Calculated properties

[DFT (PBE)] RbK5Cl6 (C2/m), (010) surface, 6.7 Å film: E_vac − E_VBM = 5.7 eV
[PBE+D3] KNa2AuO2 (Pnnm), (001) slab, 7.9-Å-thick slab: E_vac − E_VBM = 3.0 eV
[PBE+D3(BJ)] Ga2TeSe (P3m1), isolated sheet, N = 3 layers (remark: doubtful): E_vac − E_VBM = 5.4 eV
[DFT (PBEsol)] NaBiF6 (Fm-3m), (001) surface, 4.3 Å film: E_vac − E_VBM = 9.7 eV
[PBEsol0] In2MoO6 (P42/mnm), (001) surface, 19.3 Å film: E_vac − E_VBM = 5.9 eV
[HSE06@PBE] Te5Se (C2), (100) slab, 5.8-Å-thick slab: E_vac − E_VBM = 5.7 eV
[HSE06@PBE] ferroelectric orthorhombic HfO2, (100) slab, 5.2-Å-thick slab: E_vac − E_VBM = 8.6 eV
[DFT (PBEsol)] rutile TiO2 (P42/mnm), (001) surface, 7.4 Å film: E_vac − E_VBM = 5.7 eV [measured: ionisation energy 7.36 eV (single crystal, (001) face, photoelectron spectroscopy)]
[PBE+D3(BJ)] 4H-SiC, (10-10) slab, 10.7 Å thick hydrogen-passivated film: E_vac − E_VBM = 5.0 eV
[DFT (PBEsol)] NaCl-type CdS, (001) slab, 5.4-Å-thick slab: E_vac − E_VBM = 5.3 eV [measured: CdS (P63mc): ionisation energy 7.21 eV]
[PW91] Mg2AsI (R3m), (11-20) slab, 11.2-Å-thick slab: E_vac − E_VBM = 5.0 eV
[PBE+D3(BJ)] alpha-quartz GeO2, (0001) slab, 5.7-Å-thick slab: E_vac − E_VBM = 7.9 eV